Computed values

According to vdW-DF, YNbO4 (P-4m2) (at 15 GPa) has a calculated minimum direct band gap of 2.148 eV. Experimentally, YNbO4 (monoclinic fergusonite, C2/c) at ambient pressure has a band gap of 4.55 eV (powder, UV-vis diffuse reflectance).
At the PBE level, magnesium monoxide shows a calculated minimum direct band gap of 4.488 eV. Measurements on it find a band gap of 7.67 eV (rocksalt, direct).
According to GW (G0W0 from PBE), strontium titanium trioxide (R3m) has a calculated minimum direct band gap of 3.871 eV. In experiments on SrTiO3 (cubic perovskite, Pm-3m), the smallest direct gap is 3.75 eV (Γ-Γ).
According to r2SCAN+D3(BJ), a freestanding sheet of ordered Bi₂Se₀.₅S₂.₅ has a calculated minimum direct band gap of 1.754 eV.
According to GW (G0W0 from PBE), PbSiC₂ (P3m1) has a calculated minimum direct band gap of 1.115 eV.
According to PBEsol, ilmenite-type LiNbO3 (R-3) (-2.25% biaxial strain in the (0001) plane) has a calculated minimum direct band gap of 3.945 eV. As measured, unstrained LiNbO3 (R3c) has a smallest direct gap of 4.0 eV (single crystal, 298 K, direct transition).
According to PBE, ordered Cd₀.₅Zn₀.₅Te (P3m1) (at 1.5 GPa) has a calculated minimum direct band gap of 0.897 eV.
At the r2SCAN+D3(BJ)-ATM level, NaLiI6O16 (P-4) (+0.8% biaxial strain in the (100) plane) shows a calculated minimum direct band gap of 3.456 eV.
At the PBEsol level, a sheet of LiNbCl6 shows a calculated minimum direct band gap of 2.215 eV.
At the HSE03 level, ordered Ge₀.₅Si₂.₅N₄ (Pm) shows a calculated minimum direct band gap of 5.367 eV.
At the WC level, ordered ZnS₀.₅Se₀.₅ (R3m) shows a calculated minimum direct band gap of 1.398 eV.
According to PBE, MoSn₂ (P6₂22) (+1.6% biaxial strain parallel to (0001), zero out-of-plane strain) has a calculated minimum direct band gap of 0.258 eV.
According to PBE+D2, antimony sulfide bromide (Pnma) ((001) in-plane biaxial strain of +2.25%) has a calculated minimum direct band gap of 1.778 eV. Experiment gives unstrained SbSBr (Pnma) a band gap of 2.22 eV.
At the PBE level, ScCu₂GaO₄ (P-3m1) (at 3 GPa) shows a calculated minimum direct band gap of 1.438 eV.
At the PBEsol0 level, ordered PbZr₀.₅Ti₀.₅O₃ (I4mm) ((001) in-plane biaxial strain of -1.5%) shows a calculated minimum direct band gap of 4.475 eV.
According to PBEsol+D3, LuInGa2O6 (R3) (-1.6% biaxial strain in the (0001) plane) has a calculated minimum direct band gap of 2.596 eV.